Calculations on Rb2CaSnO4 (I-4) with G0W0@r²SCAN yield a calculated G0W0 band gap of 5.36 eV.
Calculations on SrPtO3 (Pbca) with G0W0@r²SCAN yield a calculated G0W0 band gap of 3.96 eV.
Calculations on strontium metaborate (Pbcn) with G0W0@r²SCAN yield a calculated G0W0 band gap of 8.33 eV.
Calculations on mercury(II) fluoride (P6_3mc) with G0W0@r²SCAN yield a calculated G0W0 band gap of 3.30 eV.
Calculations on Mg3WN4 (Pmc2_1) with G0W0@r²SCAN yield a calculated G0W0 band gap of 5.04 eV.
With G0W0@r²SCAN, we obtain for ZnAl2Te4 (I-4) a calculated G0W0 band gap of 2.94 eV.
With G0W0@r²SCAN, we obtain for LiGeSe2 (P21/c) (against: water) a calculated G0W0 band gap of 2.73 eV. When LiGeSe2 (P-1) is measured, the band gap is 2.08 eV (UV-visible-NIR diffuse reflectance).
With G0W0@r²SCAN, we obtain for Li2(NH3)2Te (C2/m) (atoms: as cut) a calculated G0W0 band gap of 4.30 eV.